Q: What does PBEsol give for monoclinic ZnCd3TeSe2S (space group Cm)?
A: The formation energy per atom is -0.5 eV atom⁻¹.

Task: estimate the PET-MAD-S 1.6 (machine-learned potential) result for InAl4GaN6 (space group Cm).
Answer: bulk modulus B_0 190 GPa

Q: What does PBE give for a (100) film of BaMgGe (about 12 Å thick, with Ca for the outermost Mg)?
A: The workfunction is 2.5 eV.

Task: estimate the PBEsol result for Sb substituting for Ge in Si6C5Ge (space group P1) (1 in 4).
Answer: lattice parameter a 3.127 Å, cell length b 6.525 Å, c lattice constant 7.274 Å, average distance from the dopant site to its 4 nearest neighbors 2.417 Å and change in cell volume per atom 0.929 %

Q: What does r2SCAN give for a neutral Ti vacancy (site 1 of 2) in HfWTi2O8 (space group Cmm2) (24-atom cell, from the pure elements)?
A: The ΔE_f is 4.8 eV.

Task: estimate the PBE+D3(BJ) result for I substituting for S in 1T-HfS2 (space group P-3m1) (under -3% of biaxial strain in the (0001) plane, 1 in 18).
Answer: lattice parameter a 3.497 Å, c lattice constant 6.002 Å, average distance from the dopant site to its 3 nearest neighbors 2.889 Å and change in cell volume per atom 3.118 %

Task: estimate the MACE-MPA-0 (machine-learned potential) result for a Vac_Ge (q = 0) center in trigonal Zr3Ag4Ge2 (space group P31m) (relative to the pure elements, supercell of 27 atoms).
Answer: ΔE_f 2.5 eV

Task: estimate the PBE result for monoclinic VWSi4 (100) (space group C2/m) (7.9 Å slab).
Answer: workfunction 4.3 eV

Q: What does PBE give for monoclinic MgSnO3 (magnesium metastannate) (space group C2/m)?
A: The highest Γ-point phonon frequency of the simulation cell is 657.6 cm^-1.

Task: estimate the PBE result for trigonal InGa2As2Bi (11-20) (space group P3m1) (8.6 Å slab).
Answer: mean nearest-neighbour (NN) spacing 2.591 Å, distance between the top and bottom atomic planes of the slab 8.028 Å and closest atom–atom distance 2.481 Å

Task: estimate the r2SCAN result for rhombohedral TiNbCN (space group R3m).
Answer: density of states N(E) averaged over approximately E_F ± 0.2 eV 0.335 states/eV per atom and mean magnitude of the group velocity on the Fermi surface 6.461 10⁵ m/s

Q: What does r2SCAN give for hexagonal BaAlSi (11-20) (space group P-6m2) (8.6 Å slab)?
A: The mean nearest-neighbour (NN) spacing is 2.798 Å, the distance between the top and bottom atomic planes of the slab is 7.178 Å and the closest atom–atom distance is 2.422 Å.

Task: estimate the HSE06@PBE result for monoclinic zinc tungsten oxide (001) (10.0 Å slab).
Answer: calculated smallest valence-to-conduction band gap at the same k-point 5.375 eV

Task: estimate the PBEsol+D3(BJ) result for CdZnCl4 (space group C2/m).
Answer: calculated smallest valence-to-conduction band gap at the same k-point 3.681 eV

Task: estimate the HSE06 result for trigonal AlCu2GaO4 (space group P-3m1).
Answer: calculated widest gap in the density of states around E_F 2.981 eV and calculated E_gap (HOMO-LUMO) 2.981 eV
Experiment gives CuAl0.5Ga0.5O2 (alloy, R-3m) a band gap of 2.84 eV (optical absorption).

Task: estimate the SevenNet-0 (machine-learned potential) result for triclinic LiCuAgTeS3I (space group P1).
Answer: Voigt–Reuss–Hill shear modulus 6.17 GPa, aggregate Young's modulus Y (VRH) 17.21 GPa, highest Γ-point phonon frequency of the simulation cell 304.2 cm^-1 and excess enthalpy over a mechanical mixture of Cm Li2CuTeS3I and Cm CuAg2TeS3I 1.761 meV per atom

Q: What does r2SCAN give for hexagonal BaAgAs (11-20) (space group P63/mmc) (9.1 Å slab)?
A: The calculated E_gap is 0.7 eV.

Task: estimate the PBEsol result for a Ge_Ga center (site 2 of 3) in trigonal Ga6AsN5 (space group P31m) (substitution level 1/18) (remark: doubtful: it includes the strain energy of another functional's geometry).
Answer: energy of substitution 2.0 eV

Task: estimate the LDA result for a two-dimensional crystal of orthorhombic ZrTiN2I2 (space group Pmm2) (2-layer stack).
Answer: calculated smallest valence-to-conduction band gap at the same k-point 0.260 eV

Task: estimate the PBE result for Rb2SnBr3I3 (space group Fmm2).
Answer: calculated E_gap 0.3 eV

Q: What does PBE give for a (001) surface slab of NiAl (nickel monoaluminide) (thickness t ≈ 10 Å (ordered-cell indices), Sn substitution at the outermost Al sites)?
A: The density of states N(E) averaged over approximately E_F ± 0.2 eV is 0.544 states/eV per atom.

Task: estimate the LDA result for Pb4S3O (space group Pm) (remark: doubtful: it includes the strain energy of another functional's geometry).
Answer: excess enthalpy over a mechanical mixture of Pbcm PbO and Pbcm PbS 112.9 meV per atom

Task: estimate the PBEsol result for SrCuMnAs2 (space group I-4m2).
Answer: net magnetic moment μ 0.7 μB per atom

Q: What does PBE give for the (110) surface of InSb (indium monoantimonide) (4.7 Å slab)?
A: The ionization potential (IP) is 4.8 eV.
In experiments on the (110) surface of InSb (F-43m), the ionisation energy is 4.84 eV (single crystal, (110) face, 1x1 surface).